Simulation summary

| Compound | Space group | System | measured | Theory | Workfunction [eV] |
|---|---|---|---|---|---|
| rhombohedral GaInN2(11-20) | R-3m | 7.9 Å thick film | - | PBE | 4.53 |
| hexagonal CoAg(11-20) | P-6m2 | 8.0 Å thick film | - | PBEsol | 4.29 |
| trigonal AgInSn(11-20) | P3m1 | 6.9 Å thick film | - | r²SCAN | 4.11 |
| rhombohedral LiCdO2(11-20) | R-3m | 8.0 Å thick film | - | vdW-DF-C09 | 5.40 |
| tetragonal MnFe2Ni(110) | P4/mmm | 3.4 Å thick film | - | LDA | 4.94 |
| PtNiSi2 | Pmc21 | (010) surface, 17.6 Å film | - | LDA | 4.79 |
| HfZrN2 | P-6m2 | (11-20) surface, 6.3 Å film | - | WC | 3.19 |
| hexagonal NaMo3S3(0001) | P6_3/m | 11.1 Å thick film | - | PBE | 4.48 |
| maslovite (PtBiTe) | - | (001) slab, 13.5 Å thick film | - | PBE | 4.29 |
| FeNiB | Ima2 | (010) surface, 10.0 Å film | - | PBEsol | 4.04 |
| Td-tungsten ditelluride | - | atomically thin sheet, 2-layer | WTe2 (Pmn21): work function 4.9 eV ((001) face, laser ARPES) | PBE | 4.36 |
| CaAl2Si2 | - | (11-20) surface slab, ≈8 Å thick, Ca → Li substitution at the outermost Ca sites | - | SCAN | 4.96 |
| trigonal TaCo2Cu(11-20) | P3m1 | 5.3 Å thick film | - | PBE | 3.98 |
| InAl2 | P-3m1 | (10-10) surface, 13.3 Å film | - | PBE+D3(BJ) | 3.95 |
| tetragonal Hf2Pd(110) | I4/mmm | 6.9 Å thick film | - | r²SCAN | 3.97 |
| tetragonal HfTiCu2Ge2(100) | I4mm | 5.5 Å thick film | - | RPBE | 3.94 |